Calculated properties

| Crystal | Symmetry | Case | Theory | Remark | Result | experiment |
|---|---|---|---|---|---|---|
| FrFeF6 | R-3, #148 | - | HISS | - | mean atomic volume 18.9 Å³/atom | - |
| ordered Hf1.5Zr0.25Ti0.25Rh | I4mm, #107 | - | optB88-vdW | - | E_f -0.62 eV per atom | - |
| W3MoN4 | P-6m2 | - | HSE06 hybrid DFT | - | mean atomic volume 10.0 Å³/atom | - |
| YAgSe2 | P2/m, #10 | - | DFT-LDA | doubtful: it includes the strain energy of another functional's geometry | E_f -1.17 eV per atom | - |
| NiCu3 | Pmmm, #47 | - | PET-OMat-S (machine-learned potential) | - | E_f 0.01 eV per atom | - |
| 1T-HfSe2 | P-3m1 | +1.8% shear strain between [1-100] and [11-20] | DFT-LDA | - | theoretical bandgap 0.27 eV | unstrained HfSe2 (1T octahedral layered, P-3m1): band gap 1.13 eV |
| LaLuCo2Si2 | Imma, #74 | uniaxially strained by +2.4% along [100] | r2SCAN meta-GGA | - | mean atomic volume 18.7 Å³/atom | - |
| Z-phase NbCrN | - | - | DFT-LDA | - | DOS near EF (about ±0.2 eV) 0.390 states/eV per atom | - |
| MgS | R3m, #160 | - | DFT (PBEsol) | - | mean atomic volume 22.6 Å³/atom | MgS (Fm-3m): volume 17.61 Å³/atom (diffraction) |
| PdO2 | P-3m1, #164 | constrained to the NiO2 lattice | DD-r2SCANH | - | theoretical Eg^dir 2.182 eV | - |
| AgAs3O6 | P2/m | - | HSE06 hybrid DFT | - | DOS near EF (about ±0.2 eV) 0.054 states/eV per atom | - |
| NiCu2Al3 | Cmmm, #65 | - | HSE06 hybrid DFT | doubtful: it includes the strain energy of another functional's geometry | E_f -0.39 eV per atom | - |
| Ta2Nb2CN | P3m1 | +1% biaxial strain in the (0001) plane | PET-MAD-S 1.6 (machine-learned potential) | - | mean atomic volume 13.9 Å³/atom | - |
| HfTi2N2 | Immm | at 2.5 GPa | HSE06 hybrid DFT | - | mean atomic volume 12.1 Å³/atom | - |
| PtSO4 | I-4, #82 | - | DFT (PBEsol) | - | bulk elastic modulus 64 GPa | - |
| BaCu2GeSe4 | I222 | - | rev-vdW-DF2 | - | isotropic shear modulus μ (Hill approximation) 14.09 GPa; Hill Young's modulus EH 36.70 GPa; VRH Poisson's ratio 0.302; longitudinal wave speed cL in a polycrystal 3.118 km/s; transverse sound velocity vt of the polycrystalline aggregate 1.659 km/s; Debye characteristic temperature from elastic data 185.2 K | - |
| Fr2MoOI5 | I4mm, #107 | - | HSE06 hybrid DFT | not the ground state | ρ 4.825 g/cc; average nearest-neighbour interatomic distance 2.865 Å; unit-cell parameter a 8.356 Å; unit-cell edge length c 11.76 Å; mean radius of the first coordination shell around the iodine site 2.828 Å | - |
| AgAuAl2S4 | I-4 | - | TM | - | mean atomic volume 20.7 Å³/atom | - |
| HfZr2N | C2, #5 | uniaxially strained by -0.5% along [100] | DFT (PBEsol) | - | minimum optical phonon frequency ω_min at the Γ point (imaginary modes negative) 83.75 1/cm | - |
| BN | F-43m, #216 | - | WC | - | theoretical bandgap 4.37 eV | band gap 6.4 eV (cubic) |
| Ba2CdSe2F2 | P-4m2, #115 | - | DFT-LDA | - | hole conductivity effective mass (directional harmonic mean) 0.765 m0; isotropic shear modulus μ (Hill approximation) 27.34 GPa; Hill Young's modulus EH 70.87 GPa; elastic stiffness coefficient c11 106.7 GPa; elastic stiffness coefficient c12 32.58 GPa | - |
| V5RuGe2 | P-4m2, #115 | - | r2SCAN+SOC | - | DOS near EF (about ±0.2 eV) 0.506 states/eV per atom | - |
| Cs3Ag3Sb2 | R-3m, #166 | - | DFT-LDA | - | mean atomic volume 34.2 Å³/atom | - |
| Ca2Ag3Sn | R-3m, #166 | - | HISS+SOC | - | DOS near EF (about ±0.2 eV) 0.371 states/eV per atom | - |